DFT results

1. trigonal ZrNb3CN3 in P3m1, neutral C-site vacancy (VC), 32-atom cell: TM D(E) averaged from about 0.4 eV below to about 0.4 eV above EF 0.382 states/eV per atom
2. Ba2ZnSn in P21/m, (010) surface, 14.4 Å film: HISS valence band maximum below the vacuum level 2.64 eV
3. TiV2 in P63/mmc, (10-10) surface, 4.3 Å film: SOGGA work function Φ 3.96 eV
4. Ba4SbTe2Br in I4/mmm, (100) surface, 10.3 Å film: HISS valence band maximum below the vacuum level 3.56 eV
5. rhombohedral Mg2PbMnO6 in R3: DFT (PBEsol) magnetic moment 0.30 μB per atom
6. orthorhombic PtCo5Al6 in Cmmm: DFT (PBEsol) a 4.051 Å, b 12.15 Å, unit cell dimension c 5.754 Å, density 7.639 g/cm³, average nearest-neighbor distance 2.441 Å, mean Co–neighbor distance (8 nearest neighbors) 2.473 Å
7. Ag4Cl3Br in I-42m, Se substituting for Cl (site 2 of 2), 1 in 12: r2SCANh calculated widest gap in the density of states around EF 1.512 eV, calculated highest occupied to lowest unoccupied eigenvalue gap 0.000 eV
8. Rh8Co in I4/mmm: DFT-LDA (remark: not the ground state) magnetic moment 0.09 μB per atom
9. tetragonal NpB6 in P4/mmm, neutral B-site vacancy (VB) (site 1 of 2), 28-atom cell, B-rich: r2SCAN meta-GGA (remark: doubtful: it includes the strain energy of another functional's geometry) formation enthalpy 3.25 eV
10. monoclinic KAs2 in C2/m: r2SCAN+D3(BJ)-ATM electron effective mass m* 0.19 mₑ
11. cubic Nb in Im-3m, substitutional As (AsNb), 3.12% As: r2SCAN meta-GGA D(E) averaged from about 0.4 eV below to about 0.4 eV above EF 1.214 states/eV per atom
12. tetragonal MgRh2Al(110) slab in P4/mmm, 6.4 Å film: r2SCAN+SOC work function Φ 4.46 eV
13. monoclinic In5N2As3 in Cm, Si at the N position (SiN), 1 in 6: r2SCAN meta-GGA substitution energy 0.77 eV
14. cubic MgZrPdCu(110) slab in F-43m, 11.3 Å film: optB88-vdW (remark: doubtful) D(E) averaged from about 0.2 eV below to about 0.2 eV above EF 0.787 states/eV per atom
15. monoclinic Ti3V2C5 in C2/m: HSEsol calculated band gap 0.00 eV
16. orthorhombic AuAg4In(100) slab in Cmmm, 4.1 Å film: r2SCAN meta-GGA specific surface energy 0.96 J/m^2
17. Nb3Rh in Pm-3n: r2SCAN meta-GGA a 5.146 Å, density 9.300 g/cm³, average nearest-neighbor distance 2.649 Å, mean Rh–neighbor distance (12 nearest neighbors) 2.877 Å; vs measured: a = 5.132 Å
18. SnSi3C2Ge2 in Pm, neutral Sn-on-Si antisite (site 5 of 6), 32-atom cell, from the pure elements: HSE06 hybrid DFT (remark: doubtful: it includes the strain energy of another functional's geometry) formation enthalpy 1.07 eV
19. tetragonal InGaP2 in P-4m2, Si at the Ga position (SiGa) (site 3 of 3), 1 in 8: DFT (PBEsol) substitution energy 1.11 eV
20. orthorhombic KSnH(100) slab in Ama2, 11.7 Å film: DFT-LDA valence band maximum below the vacuum level 3.04 eV
21. InAl5Sb6 in P3m1, neutral Sb vacancy (site 4 of 6), 48-atom cell: r2SCAN meta-GGA calculated highest occupied to lowest unoccupied eigenvalue gap 0.000 eV
22. Pt4Ag in R-3m, neutral Pt vacancy (next to 12 Pt), 35-atom cell: HSE06 hybrid DFT D(E) averaged from about 0.4 eV below to about 0.4 eV above EF 0.789 states/eV per atom
23. GaAl2N3 in C2/m, P substituting for N (site 1 of 4), 1 in 18: DFT-LDA (remark: doubtful: it includes the strain energy of another functional's geometry) substitution energy 5.60 eV
24. monoclinic Nb2MoSe6 in C2/m, ultrathin sheet, 1 layer: PET-OMAD-S (machine-learned potential) (remark: doubtful: it includes the strain energy of another functional's geometry) heat of formation -0.75 eV atom⁻¹